Formula  Symmetry  Case  Method  Remark  Result  experiment
dirubidium chromium tetrachloride  I4/mmm, No. 139  -  DFT (PBEsol)  -  density of states N(E) averaged over approximately E_F ± 0.2 eV 0.126 states/eV per atom; spin polarisation in the vicinity of the Fermi level 100 %; largest local magnetic moment (spin contribution) 3.530 Bohr magnetons  ordered moment 3.8 μB (K2NiF4 type, for Cr, 4.3 K, neutron scattering)
Sr2Cd3O5  Cmmm  -  DFT (PBEsol)  -  softest optical mode frequency at q = 0 (negative if unstable) -182.5 cm-1  -
K2HgSiSe4  I-42m  -1.2% uniaxial strain along [001]  DFT (PBEsol)  -  softest optical mode frequency at q = 0 (negative if unstable) 35.94 cm-1; average high-frequency dielectric constant 6.014; orientationally averaged refractive index in the long-wavelength limit 2.452; optical anisotropy Δn (n_e − n_o) 0.475  -
alpha-gallia  R3̄c, No. 167  -  DFT (PBEsol)  -  softest optical mode frequency at q = 0 (negative if unstable) 152.3 cm-1; directionally averaged lattice thermal conductivity κ_L at 300 K 14.56 W m-1 K-1; phonon thermal conductivity perpendicular to the c-axis at 300 K 13.77 W m-1 K-1; phonon thermal conductivity along the c-axis at 300 K 16.15 W m-1 K-1; average lattice thermal conductivity of the isotopically pure crystal at 300 K 14.68 W m-1 K-1  Ga2O3 (β, C2/m): thermal conductivity 21 W/(m K), thermal conductivity 0.2 W/(cm K)
Ti2AlN  P63/mmc  -  DFT (r2SCAN)  -  unit cell dimension a 2.978 Å; unit-cell parameter c 13.61 Å; ρ_calc 4.345 g/cm3; average distance from each atom to its closest neighbor 2.263 Å; minimum distance from Ti to its nearest neighbors 2.077 Å; distance from Ti to its farthest first-shell neighbor 2.077 Å  a = 2.999, c = 13.65 Å, density 4.29 g/cm³ (H phase, from X-ray lattice parameters)
CaLaIn₄  Imm2, No. 44  -  hybrid DFT (HSE06)  -  calculated band gap 0.00 eV  -
Ba₃Mg₃Pd₃Zn₂Cd  Cm, No. 8  -  MACE-MPA-0 (machine-learned potential)  -  average volume per atom 27.9 Å³/atom  -
FeIr2Rh  I-4m2  at 6 GPa  DFT (r2SCAN)  without LO-TO splitting  highest-frequency Γ mode without LO–TO splitting 224 cm-1  -
MgScCu₂Ag₂  Imm2, No. 44  -  WC  -  density of states N(E) averaged over approximately E_F ± 0.4 eV 0.536 states/eV per atom  -
GaAlPSb  I2₁2₁2₁, No. 24  -  r2SCAN+SOC  -  hole effective mass (harmonic mean over directions) 0.186 m₀  -
iron tetraboride  Immm, No. 71  -  DFT (r2SCAN)  without LO-TO splitting  highest-frequency Γ mode without LO–TO splitting 989 cm-1  -
Ca₃As₂P  P6̄2m, No. 189  uniaxial strain ∥ [0001]: -0.75%  DFT (PBEsol)  -  density of states N(E) averaged over approximately E_F ± 0.4 eV 0.116 states/eV per atom; energy relative to the unstrained structure 0.390 meV atom⁻¹; uniaxial tensile stress (negative in compression) -0.683 GPa  -
HfZr₂Co₆Sn₃  Immm, No. 71  -  DFT (r2SCAN)  -  softest optical mode frequency at q = 0 (negative if unstable) 110.3 cm-1  -
HfSn₃Zr₄P₂  Fmmm, No. 69  -  hybrid DFT (HSE06)  -  calculated band gap 0.00 eV  -
RbFeS₂  C2/c, No. 15  -  MACE-MPA-0 (machine-learned potential)  -  average volume per atom 25.0 Å³/atom  -
BeZn₂SSe₂  Imm2, No. 44  -  PBE0  -  calculated band gap 3.87 eV  -
Ca₄ZnO₅  I4, No. 79  -  DFT (PBEsol)  -  formation energy per atom -2.67 eV/atom  -
CrNi2Pd  P4/mmm  -  BEEF-vdW  -  average volume per atom 12.7 Å³/atom  -
TiMoN₂  P6̄, No. 174  -  PET-OMAD-S (machine-learned potential)  -  average volume per atom 10.3 Å³/atom  -
WMoSn  I4/mmm, No. 139  (001) biaxial strain, ε = +0.5%  DFT (r2SCAN)  -  out-of-plane strain ε_⊥ for the (001) orientation -0.370 %  -
ordered Ge₀.₅Si₀.₅C  P6̄m2, No. 187  uniaxial strain ∥ [112̄0]: -0.5%  GFN1-xTB (tight binding)  -  energy relative to the unstrained structure 0.433 meV atom⁻¹; uniaxial tensile stress (negative in compression) -1.524 GPa  -
Ti₄Rh  R3̄m, No. 166  -  r2SCAN+SOC  -  density of states N(E) averaged over approximately E_F ± 0.2 eV 0.978 states/eV per atom  -
La₂Co₂SnSi  P4mm, No. 99  -  DFT (PBEsol)  doubtful: it relaxed to a cell whose proportions differ from the given one's by over 8%  softest optical mode frequency at q = 0 (negative if unstable) 82.28 cm-1  -
Ag₂AuTlTiSe₄  P4̄2m, No. 111  -  hybrid DFT (HSE06)  -  formation energy per atom -0.59 eV/atom  -
Heusler TaNi₂Ga  -  -  r2SCAN+rVV10  -  average volume per atom 12.9 Å³/atom  volume 13.05 Å³/atom (diffraction)
TiHfCr4  F-43m  -  DFT-LDA  -  calculated band gap 0.00 eV  -
Ba₂CrSbSO₅  I4mm, No. 107  -  WC  -  net magnetization 0.30 μB/atom  -
HgPbF₆  R3̄, No. 148  -  vdW-DF2  -  softest optical mode frequency at q = 0 (negative if unstable) 65.20 cm-1  -
MgZnSn₂P₃Sb  P1, No. 1  -  LAK  doubtful: it includes the strain energy of another functional's geometry  formation energy per atom -0.27 eV/atom  -
ordered GaSe₀.₅S₀.₅  R3m, No. 160  uniaxial strain ∥ [11̄00]: +1%  r2SCAN+D3(BJ)  -  average volume per atom 23.1 Å³/atom  -
MgBeZn₄Se₂Te₄  Cm, No. 8  -  DFT (r2SCAN)  -  mean nearest-neighbour (NN) distance of beryllium for a coordination number of 4 2.400 Å; mean nearest-neighbour (NN) distance of magnesium for a coordination number of 4 2.674 Å  -
KLaSn₂O₆  Imm2, No. 44  -  PBEsol+U  -  calculated band gap 1.62 eV  -